DFT results

crystal  symmetry  case  method  result  expt.
NbKO3  P4mm  ε_[100] = +0.8%, uniaxial  PBEsol  computed smallest direct gap 2.369 eV  -
AgSe2NbO7  Cmcm  -  PBE+D3(BJ)  computed band gap 1.5 eV  band gap 3.12 eV (powder, 295 K, diffuse reflectance)